First-principles data

2H-WTe2 in P63/mmc by r2SCAN+rVV10 -> volume 26 Å³ per atom
Nb3Mo3AlSn in R3 by optB86b-vdW -> volume 17 Å³ per atom
aluminum phosphide in P42/mnm, +3% (100) biaxial strain by PET-OMat-S+D3(BJ) (machine-learned potential) -> volume 21 Å³ per atom
Ag2CuO6Pd3 in P2/m by DFT (r2SCAN) -> volume 13 Å³ per atom
STe5Zr3 in P3m1 by rVV10 -> volume 30 Å³ per atom
Al4Ga3InLa2 in Amm2, under uniaxial strain of -0.8% in the [001] direction by SevenNet-l3i5 (machine-learned potential) -> volume 22 Å³ per atom
gallium vanadate in I-4 by MACE-MPA-0+D3(BJ) (machine-learned potential) -> volume 20 Å³ per atom
Cs2MgPbTe4 in I-42m by DFT (r2SCAN) -> volume 41 Å³ per atom
C3Ti2V in Immm by DFT (LDA) -> volume 9 Å³ per atom
KRhS2 in P-3m1 by DFT-PBEsol -> volume 20 Å³ per atom
chalcopyrite BCuSe2, -3% (100) biaxial strain by DFT-PBEsol -> volume 16 Å³ per atom
Al2CaPt3 in P6/mmm by rMS-RPBEl -> volume 18 Å³ per atom
Au2CdSe4Sn in I-42m by DFT-PBEsol -> volume 27 Å³ per atom
Mg8NiRh3 in C2/m by DFT-PBEsol -> volume 17 Å³ per atom
nickel germanide in Pmmn by DFT-PBEsol -> volume 13 Å³ per atom [measured: NiGe (Pnma): volume = 13.40 Å³/atom (diffraction)]
CrF6GeIn in P3, under uniaxial strain of -1.5% in the [11-20] direction by rVV10 -> volume 16 Å³ per atom
gallium monoxide in Imm2 by PET-OMAD-S (machine-learned potential) -> volume 15 Å³ per atom
chalcopyrite beryllium silicon nitride in I-42d, under an applied pressure of 10 GPa by DFT (r2SCAN) -> volume 8 Å³ per atom [measured: BeSiN2 (Pna21) at ambient pressure: volume = 8.36 Å³/atom (diffraction)]
HfSi2GeO8 in Cmm2, at 4.5 GPa by optB88-vdW -> volume 9 Å³ per atom
CoMo in Pmma by HISS -> volume 12 Å³ per atom
AgTaO3 in R-3 by r2SCAN+D3(BJ) -> volume 13 Å³ per atom [measured: AgTaO3 (R3c): volume = 12.10 Å³/atom (diffraction)]
MnCo in Pmma, +0.5% biaxial strain in the (001) plane by MEAM (force field) -> volume 11 Å³ per atom
AlHf2In in I-4m2 by rev-vdW-DF2 -> volume 21 Å³ per atom
Mg2Pb2Se3Te in Cm by PET-OMAD-S (machine-learned potential) -> volume 26 Å³ per atom
Zr3Rh2AuAl3 in P-62m by DFT (LDA) -> volume 17 Å³ per atom
Pt2YZn in P4/mmm by PET-OMat-S (machine-learned potential) -> volume 18 Å³ per atom
HgMg2Te4Zn in Pmm2, +1.6% (100) biaxial strain by MACE-MPA-0 (machine-learned potential) -> volume 35 Å³ per atom
LiO4TlZn3 in Cm by MACE-MPA-0 (machine-learned potential) -> volume 13 Å³ per atom
Si2TiZr in Pmn21 by DFT-PBEsol -> volume 16 Å³ per atom
Ba2O8SrV2 in R-3m by hybrid DFT (HSE06) -> volume 15 Å³ per atom
Au2HgSiTe4 in I-42m by vdW-DF3-opt2 -> volume 31 Å³ per atom
CdHg4SSe2Te2 in Cm by optB88-vdW -> volume 32 Å³ per atom